| Formula | Symmetry | System | Functional | Result | expt. |
|---|---|---|---|---|---|
| InTe | C2/m | - | r2SCAN+rVV10 | theoretical energy band gap 1.04 eV | InTe (tetragonal TlSe-type, I4/mcm): band gap 0.4 eV (77 K, scanning tunnelling spectroscopy) |
| MnTe | F-43m | - | r2SCAN+rVV10 | theoretical energy band gap 1.95 eV | MnTe (zincblende, F-43m): band gap 3.18 eV (film, 10 K) |
| rhombohedral Sc2HfTaRu4 (01-15) surface | R-3m | - | r2SCAN | specific surface energy 2.65 J m-2 | - |
| triclinic Ba24AuIn16P31 | P1 | - | HSEsol | theoretical band gap with SOC 1.13 eV; crystal density 4.94 g/cm³; energy above the lowest-energy combination of other phases 17 meV/atom | - |
| rhombohedral NaAlSnP2 | R3m | - | HSE06 | theoretical energy band gap 1.63 eV | - |
| cubic OsSeS | P2_13 | - | r2SCAN | V/N 16.3 Å³ per atom | - |
| HfZrAu2 | P4mm | - | r2SCAN | incompressibility 145 GPa | - |
| beta′-molybdic oxide (001) surface | - | - | r2SCAN+U | VBM depth below vacuum 8.00 eV | MoO3 (Pnma): ionisation energy 9.5 eV |
| K3SbO | P-1 | - | r2SCAN+rVV10 | magnetic moment 0.00 Bohr magnetons per atom | - |
| rhombohedral Ga2ZrTe4 | R3m | - | rev-vdW-DF2 | crystal density 5.82 g/cm³; energy above the lowest-energy combination of other phases 106 meV/atom; electronic DOS g(EF) 0.25 per eV per atom | - |
| LaLuTeO6 | P212121 | - | r2SCAN | shear modulus 53 GPa; tensile modulus 142 GPa | - |
| ThNi3 | R-3m | (0001) surface, no spin | r2SCAN+rVV10 | specific surface energy 1.70 J m-2 | - |
| tetragonal Y2ScSi2 | P4/mbm | - | PBEsol | ΔHf -0.84 eV/atom | - |
| monoclinic Ba4Hf3O8(O2)2 | C2/c | - | r2SCAN+rVV10 | Wulff-averaged surface energy 0.92 J m-2; Wulff area ratio A_{hkl}/A_total for the dominant form 53 %; flatness of the equilibrium crystal shape 2.06; elongation ratio of the Wulff shape 1.08; sphericity of the Wulff shape 0.79; formation energy of a 5 nm nanoparticle -3.098 eV/atom | - |
| BaIr2Al2 | P4/nmm | - | r2SCAN+rVV10 | V/N 20.1 Å³ per atom | - |
| Sc2Fe3Al | R-3m | - | r2SCAN | crystal density 5.14 g/cm³; energy above the lowest-energy combination of other phases 14 meV/atom; cohesive energy 4.53 eV/atom; electronic DOS g(EF) 0.61 per eV per atom | - |
| tetragonal LiMnSe2 (103) surface | I-42d | - | r2SCAN | specific surface energy 0.39 J m-2 | - |
| triclinic Zn5Al4S11 | P1 | - | HSE06 | theoretical minimum direct band gap 3.85 eV | - |
| Ba16GdSc14AlO40 | Pm | - | HSE06 | theoretical energy band gap 4.01 eV | - |
| GaSe | P-3m1 | - | HSE06 | theoretical energy band gap 1.63 eV | GaSe (ε): band gap 2.0 eV (298 K, direct) |
| tetragonal Tl4TiO4 (211) surface | I-4 | - | r2SCAN+rVV10 | specific surface energy 0.44 J m-2 | - |
| Y2MgPdO6 | P21/c | (11-2) surface | r2SCAN | specific surface energy 1.63 J m-2 | - |
| RbPb26Se26F | R3m | - | HSEsol | magnetic moment 0.00 Bohr magnetons per atom | - |
| orthorhombic Fr2AgVSe4 | Fddd | - | r2SCAN+rVV10 | magnetic moment 0.00 Bohr magnetons per atom | - |